We ran GGA-PBEsol on cubic BaTiO3 (Pm-3m) (-4.5% biaxial strain in the (001) plane, other dimensions held) and found that its calculated bandgap is 1.84 eV. Experimentally, unstrained BaTiO3 (Pm-3m) has a band gap of 3.41 eV (thermal gap from high-temperature equilibrium conductivity (above 600 C), conductivity minimum vs PO2). When BaNb3O6 (R3m) is calculated with GGA-PBEsol, the formation energy per atom is -2.28 eV atom⁻¹. When AgBi3 (Pm-3m) is calculated with MACE-MPA-0 (machine-learned potential), the lowest zone-centre optic mode frequency (negative when imaginary) is -33.71 cm-1. When Ti3VC2N2 (R3m) (-4.5% biaxial strain in (0001), no Poisson relaxation) is calculated with GGA-PBE, the DOS within ~0.2 eV of E_F is 0.362 states/eV per atom. We ran SevenNet-l3i5 (machine-learned potential) on Li2TaNbS6 (R-3) and found that its VRH shear modulus G is 30.70 GPa, its isotropic Young's modulus in the Voigt–Reuss–Hill (VRH) scheme is 77.84 GPa, its elastic modulus C11 is 87.59 GPa, its elastic modulus C12 is 26.90 GPa, its elastic modulus C13 is 44.23 GPa and its elastic modulus C33 is 105.5 GPa. We ran GGA-PBEsol on CsHSO4 (P21/c) (-1.6% uniaxial deformation along [100]) and found that its volume per atom is 16.1 A^3/atom. Experimentally, unstrained CsHSO4 (P21/c) has a volume of 16.34 Å³/atom (diffraction). When GeAl (Cmmm) is calculated with PBE+SOC, the DOS within ~0.2 eV of E_F is 0.430 states/eV per atom and the average electron speed at the Fermi level is 13.77 10⁵ m/s. When La2ScTiO6 (P4/mmm) is calculated with GGA-PBE (remark: doubtful), the largest local spin magnetic moment μ_spin is 0.280 μ_B. We ran RPBE on CaCu5 (P6/mmm) and found that its volume per atom is 16.1 A^3/atom. We ran r²SCAN on zinc-blende SiGe and found that its compression modulus is 85 GPa. When MgCd2ZnO4 (P3m1) (-1.5% biaxial strain in (11-20), no Poisson relaxation) is calculated with GGA-PBE, the directional harmonic mean hole mass ⟨1/m_h*⟩⁻¹ is 0.345 m_e, the E_strain is 5.308 meV atom⁻¹ and the average in-plane stress (tensile positive) is -3.741 GPa. We ran PBE0@PBE on YAl3N4 (Cm) and found that its calculated lowest direct band-gap energy E_dir is 4.785 eV. We ran GGA-PBE on CuCdS2 (P-4m2) (under an applied pressure of 6 GPa) and found that its DOS within ~0.2 eV of E_F is 0.699 states/eV per atom and its average electron speed at the Fermi level is 3.274 10⁵ m/s. When CoNiAl2 (P4/mmm) (biaxially strained by +1.2% in the (100) plane) is calculated with PET-OMAD-S (machine-learned potential), the E_strain is 2.465 meV atom⁻¹ and the average in-plane stress (tensile positive) is 2.863 GPa. When CaMn2As2 (P-3m1) (biaxially strained by +2% in the (0001) plane) is calculated with GGA-PBE, the net magnetization is 0.00 Bohr magnetons per atom. When RuNi3Si8 (C2/m) is calculated with GGA-PBE, the DOS within ~0.4 eV of E_F is 0.230 states/eV per atom. We ran GGA-PBEsol on MgPd6Au (P4/mmm) (+3% biaxial strain in the (110) plane) and found that its volume per atom is 15.5 A^3/atom. We ran MACE-MPA-0 (machine-learned potential) on tetragonal K2SnBr6 (-1% uniaxial deformation along [100]) and found that its volume per atom is 36.1 A^3/atom. We ran HSE on a freestanding sheet of SnSSe (+2% in-plane biaxial strain) (remark: doubtful) and found that its electron affinity χ is 5.24 eV. When Ge2HfZrO6 (I4mm) (under an applied pressure of 6 GPa) is calculated with r²SCAN, the m_e* is 0.48 m_e. We ran GFN1-xTB (tight binding) on CTi3O8 (P3m1) and found that its volume per atom is 17.8 A^3/atom. We ran r²SCAN on CoCu (Pm-3m) and found that its net magnetization is 0.90 Bohr magnetons per atom. We ran LDA on cadmoselite (CdSe) and found that its compression modulus is 61 GPa. Experimentally, it has a bulk modulus of 53 GPa (wurtzite). We ran HSE06@PBE on Hg2B2O5 (P-1) (fixed Cd2B2O5 cell) and found that its calculated bandgap is 3.55 eV. We ran GGA-PBEsol on InAgSe (Pmmm) (under an applied pressure of 15 GPa) and found that its volume per atom is 21.6 A^3/atom. We ran LDA (VWN) on Ti2AlC MAX phase (P63/mmc) (under an applied pressure of 12 GPa) and found that its DOS within ~0.2 eV of E_F is 0.349 states/eV per atom. We ran LDA on InGaAs2 (R-3m) (remark: doubtful) and found that its average electron speed at the Fermi level is 8.195 10⁵ m/s. When Ga3AlN4 (P-43m) (biaxially strained by -0.8% in the (001) plane) is calculated with GFN1-xTB (tight binding), the E_strain is 0.757 meV atom⁻¹ and the average in-plane stress (tensile positive) is -1.203 GPa. We ran r2SCAN+D3(BJ) on HgBr (I4/mmm) (+1.6% uniaxial deformation along [100]) and found that its unit cell dimension c is 11.29 Å, its volumetric mass density is 7.649 g/cm3, its mean nearest-neighbor separation is 2.588 Å, its shortest bond length from Hg to its first coordination sphere is 2.588 Å, its longest Hg–X distance (X = first-shell neighbor) is 2.592 Å and its average lateral strain is -0.771 %. In the lab, unstrained HgBr (I4/mmm) shows a density of 7.51 g/cm³. In the lab, unstrained HgBr (tetragonal, I4/mmm) shows a = 4.65, c = 11.1 Å (single crystal). We ran PET-OMAD-S (machine-learned potential) on MgAl2CGe (P3m1) and found that its formation energy per atom is 0.12 eV atom⁻¹. When PbNbO3 (Pm-3m) is calculated with GGA-PBEsol, the compression modulus is 200 GPa. We ran TPSS on Ti3VO8 (Cmmm) (biaxially strained by -1.2% in the (001) plane) and found that its largest local spin magnetic moment μ_spin is 0.890 μ_B.